First-principles data

Experiment gives unstrained ZnTe (F-43m) a volume of 28.22 Å³/atom (diffraction). At the r2SCAN level, cubic ZnTe ((001) plane strained biaxially by +2.4%) shows a volume of 28.9 Å³/atom. At the EAM (force field) level, trigonal Cu₂Al₃ (space group P3̄m1, no. 164) ((0001) plane strained biaxially by +0.8%) (remark: without LO-TO splitting) shows a highest zone-center phonon frequency of 293 cm-1. As measured, unstrained HfO2 (P21/c) has a highest zone-centre phonon of 773 cm⁻¹ (Raman scattering). According to PBEsol, t-HfO₂ ((001) plane strained biaxially by +4.5%) (remark: without LO-TO splitting) has a highest zone-center phonon frequency of 635 cm-1. According to PBE, CdSnSb2 (space group I-42d) has a calculated band gap of 0.00 eV. At the SevenNet-0 (machine-learned potential) level, rhombohedral ordered Sn₀.₅Ge₀.₂₅Si₀.₂₅ (space group R3m, no. 160) shows a volume of 28.7 Å³/atom. Experiment gives unstrained Si3N4 (P31c) a volume of 10.49 Å³/atom (diffraction). At the PET-MAD-S 1.6+D3(BJ) (machine-learned potential) level, α-Si₃N₄ ((112̄0) plane strained biaxially by +2.4%) shows a volume of 10.7 Å³/atom. According to PET-OMAD-S (machine-learned potential), LiSnSb (space group Cmc21) (remark: without LO-TO splitting) has a highest zone-center phonon frequency of 244 cm-1. According to PET-MAD-S 1.6 (machine-learned potential), monoclinic ordered Ge₀.₃₁₂₅Si₀.₆₈₇₅ (space group Pm, no. 6) has a volume of 20.9 Å³/atom. At the PBEsol level, rhombohedral CrFeO₃ (space group R3c, no. 161) shows a net magnetic moment of 0.00 μB/atom. According to r2SCAN, orthorhombic MgHgH₃F (space group Amm2, no. 38) has a calculated band gap of 0.60 eV. At the rigid-ion Morse (force field) level, orthorhombic Li₂TiO₃ (space group Immm, no. 71) (sheared by +2.25% between the [001] and [100] axes) shows an energy relative to the unstrained cell of 0.553 meV/atom and a shear stress of 0.883 GPa. Experimentally, CdS (F-43m) has a volume of 24.81 Å³/atom (diffraction). At the Stillinger-Weber (force field) level, rhombohedral CdS (space group R3m, no. 160) (R3m configuration 1 prior to optimization) shows a volume of 24.8 Å³/atom. According to PET-MAD-S 1.6 (machine-learned potential), WTi3Si4 (space group Pmm2) (remark: without LO-TO splitting) has a highest zone-center phonon frequency of 429 cm-1. At the HSE03 level, a free-standing 2D crystal of MgMnBr₄ shows a net magnetic moment of 0.83 μB/atom. At the LDA level, La2Pt3Pd3 (space group P-4m2) (+1% biaxial strain in the (100) plane) shows a volume of 17.8 Å³/atom. At the r²SCAN+SOC level, Pt2ZnCoO4 (space group P2/m) shows a density of states within about 0.2 eV of the Fermi level of 0.501 states/eV per atom.